DFT results

DFT-PBEsol predicts that cubic Li3Sb (-1.6% uniaxial strain parallel to [110]) has a D_calc of 3.497 g/cc, a mean distance to the closest neighbouring atom of 2.792 Å, a minimum first-shell distance around Sb of 2.792 Å, a distance from Sb to its farthest first-shell neighbor of 2.812 Å and an average lateral strain of 0.322 %. In experiments on unstrained Li3Sb (β, Fm-3m), the density is 3.29 g/cm³.

DFT-PBEsol predicts that KI (Fm-3m) has a D_calc of 3.237 g/cc, a mean distance to the closest neighbouring atom of 3.492 Å, a lattice constant a of 6.984 Å and a mean bond length between the K site and its 6 nearest neighbours of 3.492 Å. In the lab, it shows a density of 3.056 g/cm³ (specific gravity) and a = 7.065 Å (single crystal).

DFT-PBEsol predicts that purple gold (Al2Au) (+2% (001) biaxial strain) has a D_calc of 7.585 g/cc, a mean distance to the closest neighbouring atom of 2.614 Å, a minimum first-shell distance around Al of 2.614 Å, a distance from Al to its farthest first-shell neighbor of 2.614 Å and an ε_⊥ (normal to the (001) plane) of -2.365 %. Experiment gives unstrained Al2Au (fcc, Fm-3m) a density of 7.71 g/cm³ (X-ray density from lattice constant).

DFT-r2SCAN predicts that TiHfSiGe (Cmm2) has a D_calc of 8.104 g/cc, a mean distance to the closest neighbouring atom of 2.614 Å, a lattice constant a of 3.783 Å, a unit-cell parameter b of 4.725 Å, a c-axis length of 7.499 Å and a mean bond length between the Hf site and its 12 nearest neighbours of 2.942 Å.

DFT-PBEsol gives rock-salt PbSe (Fm-3m) (+4.5% uniaxial strain along [001]) a D_calc of 8.082 g/cc, a mean distance to the closest neighbouring atom of 3.038 Å, a minimum first-shell distance around Pb of 3.038 Å, a distance from Pb to its farthest first-shell neighbor of 3.186 Å and an average lateral strain of -0.343 %. As measured, unstrained PbSe (clausthalite, Fm-3m) has a density of 8.275 g/cm³ (calculated from X-ray cell).

DFT-PBEsol gives matlockite-type SrFBr a D_calc of 4.854 g/cc, a mean distance to the closest neighbouring atom of 2.730 Å, a lattice constant a of 4.185 Å, a c-axis length of 7.288 Å and a mean bond length between the Br site and its 13 nearest neighbours of 3.386 Å. In the lab, it shows a = 4.218, c = 7.337 Å (PbFCl type).

DFT-r2SCAN predicts that hcp Sn (P63/mmc) has a D_calc of 7.288 g/cc, a mean distance to the closest neighbouring atom of 3.334 Å, a lattice constant a of 3.406 Å, a c-axis length of 5.386 Å and a minimum distance from Sn to any other atom of 3.334 Å. Experiment gives Sn (white tin (β, body-centred tetragonal), I41/amd) a density of 7.3 g/cm³.

DFT-PBEsol gives C15 Laves phase Pd2Ba a D_calc of 9.439 g/cc, a mean distance to the closest neighbouring atom of 2.953 Å, a lattice constant a of 7.899 Å and a mean bond length between the Pd site and its 6 nearest neighbours of 2.793 Å. Experiment gives Pd2Ba (Fd-3m) a = 7.953 Å (C15 Cu2Mg type).

DFT-PBEsol gives Al2TaTi (P4/mmm) a D_calc of 7.300 g/cc, a mean distance to the closest neighbouring atom of 2.807 Å, a lattice constant a of 2.807 Å, a c-axis length of 8.165 Å and a mean bond length between the Ta site and its 12 nearest neighbours of 2.846 Å.

DFT-PBEsol predicts that beta′-ZnAu (+1.6% (001) biaxial strain) has a D_calc of 14.17 g/cc, a mean distance to the closest neighbouring atom of 2.714 Å, a minimum first-shell distance around Zn of 2.714 Å, a distance from Zn to its farthest first-shell neighbor of 2.714 Å and an ε_⊥ (normal to the (001) plane) of -2.735 %.

DFT-r2SCAN predicts that NaN3 (C2/m) has a D_calc of 1.957 g/cc, a mean distance to the closest neighbouring atom of 1.493 Å, a lattice constant a of 6.085 Å, a unit-cell parameter b of 3.629 Å, a c-axis length of 5.176 Å and a β angle of the conventional unit cell of 105.1 degrees. As measured, it has a = 6.211, b = 3.658, c = 5.323 Å (on the paper's own axes). As measured, NaN3 (hexagonal, R-3m) has a density of 1.846 g/cm³ (293 K).

DFT-PBEsol predicts that HfNbC2 (P-3m1) has a D_calc of 10.02 g/cc, a mean distance to the closest neighbouring atom of 2.295 Å, a lattice constant a of 3.177 Å, a c-axis length of 5.599 Å and a mean bond length between the Nb site and its 6 nearest neighbours of 2.282 Å.